Calculated properties

At the HSE06 level, the InScZr (10$\bar{1}$0) surface [P6$_3$/mmc] (13.0 Å film) (remark: doubtful: the cells may differ in a second way, such as a distortion that only some of them made, so their differences needn't come from the stated change) shows a density of states within about 0.2 eV of the Fermi level of 1.013 states/eV per atom.
At the PBEsol level, the AgCo$_2$Cu (11$\bar{2}$0) surface [R$\bar{3}$m] (7.7 Å film) shows a net moment of 0.83 μB/atom.
According to HSE06, CdHg$_2$SeTe$_2$ [C2] has a hole mass (harmonic mean over directions) of 1.235 m_e.
At the HSE06 level, a neutral vacancy on the B sublattice (site 2 of 2) in B$_3$Cd$_5$ClO$_9$ [Cm] (36-atom cell) shows a mean outward shift of the defect site's first shell of neighbours of -0.023 Å and a largest shift of a host atom of 0.910 Å.
At the PBE0 level, Ru$_3$Sb$_2$Ti$_2$ [R3m] shows a calculated widest gap near the Fermi level of 1.778 eV and a calculated gap between filled and empty levels of 1.778 eV.
According to PBEsol, O substituting for N (4-fold site) in LiCaMgSiN3 [C2/m] (1 in 12) has a calculated widest gap near the Fermi level of 2.062 eV and a calculated gap between filled and empty levels of 0.179 eV. Experiment gives LiCaMgSiN3 (C2/m) a band gap of 4.6 eV (powder, doped, UV/vis reflectance edge).
At the PBEsol level, the As$_4$CuGe$_3$ (1 1 0) surface [Pmn2$_1$] (10.4 Å film) shows an electron affinity of 4.64 eV.
According to r2SCAN, Al$_4$AuSc$_5$ [P4/mmm] has an energy of formation of -0.56 eV/atom.